- Rh-Co-Ni-Pt compound Rh2Co12NiPt (#139): PBEsol volumetric mass density 10.82 g/cm^3, mean NN distance 2.467 Å, length of lattice vector a 5.024 Å, lattice parameter c 14.18 Å, mean Pt–neighbor distance (12 nearest neighbors) 2.526 Å, mean Ni–neighbor distance (12 nearest neighbors) 2.474 Å
- Zr4I8Br3Cl (Cm): HSE06+D3 volumetric mass density 4.436 g/cm^3, mean NN distance 2.764 Å, length of lattice vector a 14.72 Å, b 13.02 Å, lattice parameter c 7.520 Å, β angle of the conventional unit cell 120.7 deg
- Cd4Hf3SnO12 (P-1): r2SCAN volumetric mass density 8.718 g/cm^3, mean NN distance 2.111 Å, length of lattice vector a 5.496 Å, b 5.650 Å, lattice parameter c 7.949 Å, mean Sn–neighbor distance (6 nearest neighbors) 2.071 Å
- Cu2HgSiSe2Te2 (Fmm2): HSE06 volumetric mass density 6.268 g/cm^3, mean NN distance 2.455 Å, length of lattice vector a 8.396 Å, b 8.506 Å, lattice parameter c 11.41 Å, mean Se–neighbor distance (3 nearest neighbors) 2.408 Å
- pyrochlore Sc2Si2O7 (Fd-3m): r2SCAN volumetric mass density 4.261 g/cm^3, mean NN distance 1.845 Å, length of lattice vector a 9.301 Å, mean Sc–neighbor distance (2 nearest neighbors) 2.014 Å [expt.: density 4.28 g/cm³ (pyrochlore), a = 9.287 Å (powder, X-ray diffraction)]
- Hf-Ti-In-Al compound HfTiInAl (#139): r2SCAN volumetric mass density 8.158 g/cm^3, mean NN distance 2.890 Å, length of lattice vector a 4.187 Å, lattice parameter c 17.10 Å, mean Ti–neighbor distance (12 nearest neighbors) 2.984 Å, mean Hf–neighbor distance (12 nearest neighbors) 2.983 Å
- Rb2ZrBr3Cl3 (#42): HSE06 volumetric mass density 3.331 g/cm^3, mean NN distance 2.802 Å, length of lattice vector a 10.52 Å, b 10.78 Å, lattice parameter c 10.70 Å, avg. NN distance (Br) 2.638 Å
- yttrium scandium aluminum oxide Y16Sc3Al5O36 (#1): PBEsol volumetric mass density 4.551 g/cm^3, mean NN distance 1.986 Å, length of lattice vector a 7.287 Å, b 10.55 Å, lattice parameter c 11.32 Å, mean Al–neighbor distance (4 nearest neighbors) 1.763 Å
- Ru-Co-Ni-Rh compound Ru4Co4Ni3Rh (#42): PBEsol volumetric mass density 10.81 g/cm^3, mean NN distance 2.444 Å, length of lattice vector a 5.155 Å, b 7.214 Å, lattice parameter c 15.18 Å, mean Ni–neighbor distance (12 nearest neighbors) 2.545 Å
- Pt-Pd-Ag-Au compound PtPd4Ag3Au (#44): r2SCAN volumetric mass density 13.19 g/cm^3, mean NN distance 2.800 Å, length of lattice vector a 3.935 Å, b 8.534 Å, lattice parameter c 8.556 Å, mean Ag–neighbor distance (12 nearest neighbors) 2.835 Å
- copper gallium germanide Cu6GaGe (#25): r2SCAN volumetric mass density 8.854 g/cm^3, mean NN distance 2.565 Å, mean Ge–neighbor distance (12 nearest neighbors) 2.591 Å, mean Ga–neighbor distance (12 nearest neighbors) 2.590 Å
- Ag-Au-Sn compound Ag3Au5Sn8 (#12): r2SCAN volumetric mass density 10.16 g/cm^3, mean NN distance 2.831 Å, length of lattice vector a 14.97 Å, b 8.811 Å, lattice parameter c 5.593 Å, β angle of the conventional unit cell 90.05 deg
- titanium chromium silicide Ti5CrSi2 (#115): r2SCAN volumetric mass density 4.914 g/cm^3, mean NN distance 2.493 Å, length of lattice vector a 4.893 Å, lattice parameter c 4.905 Å, mean Ti–neighbor distance (14 nearest neighbors) 2.848 Å, mean Cr–neighbor distance (14 nearest neighbors) 2.832 Å
- BaCaB4F16 (#12): r²SCAN+rVV10 volumetric mass density 3.468 g/cm^3, mean NN distance 1.501 Å, length of lattice vector a 12.14 Å, b 4.939 Å, lattice parameter c 9.220 Å, β angle of the conventional unit cell 114.7 deg
- cesium indium bromide Cs3InBr4 (#139): HSE06 volumetric mass density 3.709 g/cm^3, mean NN distance 3.498 Å, length of lattice vector a 7.210 Å, lattice parameter c 14.35 Å, mean Cs–neighbor distance (6 nearest neighbors) 3.630 Å
- Sc5In3C4S4 (#8): r2SCAN volumetric mass density 4.862 g/cm^3, mean NN distance 2.410 Å, length of lattice vector a 12.11 Å, b 6.991 Å, lattice parameter c 7.204 Å, β angle of the conventional unit cell 123.4 deg